First-principles data

DFT-HSE06 run on GaCrTe3 (Pnma) finished: theoretical minimum direct band gap = 0.72 eV
DFT-HSE06 run on C8H6O4 (P-1) finished: theoretical minimum direct band gap = 3.69 eV, bandgap calculated with spin–orbit coupling (SOC) = 3.60 eV
DFT-HSE06 run on Ag2HgSnSeS3 (Cm) finished: theoretical minimum direct band gap = 0.81 eV, bandgap calculated with spin–orbit coupling (SOC) = 0.80 eV, theoretical Eg^dir (with SOC) = 0.80 eV
DFT-HSE06 run on Na2MgCdF6 (P21/c) finished: theoretical minimum direct band gap = 7.07 eV, bandgap calculated with spin–orbit coupling (SOC) = 7.06 eV
DFT-HSE06 run on BaNi3(CO3)4 (R32) finished: theoretical minimum direct band gap = 4.95 eV
DFT-HSE06 run on PtAuTeO6 (C2/c) finished: theoretical minimum direct band gap = 1.75 eV, bandgap calculated with spin–orbit coupling (SOC) = 1.74 eV
DFT-HSE06 run on Ba6PdSe5 (C2/m) finished: theoretical minimum direct band gap = 2.23 eV, bandgap calculated with spin–orbit coupling (SOC) = 2.12 eV
DFT-r2SCAN run on Rb4As2O7 (C2) finished: theoretical minimum direct band gap = 4.33 eV
DFT-HSE06 run on Lu2Zr2O7 (C2/m) finished: theoretical minimum direct band gap = 5.94 eV, bandgap calculated with spin–orbit coupling (SOC) = 5.81 eV, theoretical Eg^dir (with SOC) = 5.92 eV
DFT-HSE06 run on CsH2PO3 (P21/c) finished: theoretical minimum direct band gap = 7.90 eV, bandgap calculated with spin–orbit coupling (SOC) = 7.89 eV
GW (G₀W₀@r2SCAN) run on YBO2Se (Cmc21) finished: theoretical minimum direct band gap = 4.89 eV, quasiparticle residue at the top of the valence band = 0.79, renormalisation factor Z at the conduction-band minimum = 0.81, bandgap calculated with spin–orbit coupling (SOC) = 4.25 eV, theoretical Eg^dir (with SOC) = 4.84 eV; vs expt.: band gap 3.45 eV (optical)
DFT-HSE06 run on LiCoPO4 (C2/c) finished: theoretical minimum direct band gap = 4.61 eV; vs expt.: LiCoPO4 (Pnma): optical gap 4.6 eV (powder, main absorption edge in diffuse reflectance)
DFT-HSE06 run on CaBiTeO6 (P-31c) finished: theoretical minimum direct band gap = 2.11 eV
DFT-r2SCAN run on Cs3Pu(PO4)2 (C2/m) finished: theoretical minimum direct band gap = 1.20 eV, bandgap calculated with spin–orbit coupling (SOC) = 1.06 eV
r2SCAN+rVV10 run on C10H16B2Cl6P2 (Cmc21) finished: theoretical minimum direct band gap = 4.30 eV
r2SCAN+rVV10 run on C12H8Br2MnN4 (Pnnm) finished: theoretical minimum direct band gap = 1.70 eV